First-principles data

- InNaP (C2/m), substitutional Ge on the P site, substitution level 1/12: BLYP+D3 (remark: doubtful: it includes the strain energy of another functional's geometry) ΔE_sub 1.16 eV
- Sc4ZrAg3 (P4/mmm), neutral Zr vacancy, 32-atom cell: PBEsol density of states N(E) averaged over approximately E_F ± 0.4 eV 1.177 states/eV per atom
- Pd₄Rh₂La₂B (P4/mmm), neutral vacancy on the Pd sublattice (13-fold site), relative to the pure elements, supercell of 36 atoms: r2SCAN+SOC (remark: doubtful: it includes the strain energy of another functional's geometry) E_f 1.36 eV
- wurtzite AlN, substitutional Bi on the Al site, substitution level 1/36: PBEsol calculated largest gap near E_F 2.214 eV, calculated energy of the lowest unoccupied state relative to the highest occupied state 2.214 eV; vs expt.: undoped AlN (2H, P63mc): band gap 6.2 eV (300 K)
- Fr2CdTe2 (Ibam): DD-r2SCANH calculated largest gap near E_F 3.023 eV, calculated energy of the lowest unoccupied state relative to the highest occupied state 3.023 eV
- Cd₅Se₂Te₃(100) surface (Imm2), d_slab = 9.0 Å: PBEsol+D3(BJ) (remark: doubtful: it includes the strain energy of another functional's geometry) surface energy σ 0.51 J/m²
- SrLa2Cu6 (P6/mmm): HSEsol density of states N(E) averaged over approximately E_F ± 0.2 eV 0.531 states/eV per atom
- BiAu₂Mg (P4/mmm): PBEsol atomic volume 20.3 Å3/atom
- Pt9Zn2Sn (P4/mmm): rVV10 density of states N(E) averaged over approximately E_F ± 0.4 eV 0.703 states/eV per atom
- La4Pd2Ag5 (P2/m): PBEsol (remark: without LO-TO splitting) highest optical phonon frequency at Γ 167 1/cm
- Pt4Ni4Ga (I4/mmm): r2SCAN-L (remark: doubtful: it includes the strain energy of another functional's geometry) heat of formation -0.21 eV/atom
- AgBiOS (P4/nmm): HSE06+D3 calculated energy gap 1.38 eV; vs expt.: band gap 1.5 eV (tetragonal ZrSiCuAs type, powder, diffuse reflectance UV-Vis)
- PrCo2Si2 (I4/mmm), (100) surface, 3.9 Å film: PBEsol average nearest-neighbor distance ⟨d_NN⟩ 2.189 Å, z_max − z_min of the slab's atomic positions 2.681 Å, shortest nearest-neighbor distance 2.171 Å
- AlBa₂LiS₄(100) surface (P2₁/m), d_slab = 13.7 Å: r2SCAN+D4 calculated energy gap 2.30 eV
- MgCaGe(100) surface (Pnma), d_slab = 7.4 Å: MS-PBEl ionization energy 1.91 eV
- Cd₂MgSe₃ (P1): LDA calculated largest gap near E_F 0.838 eV, calculated energy of the lowest unoccupied state relative to the highest occupied state 0.838 eV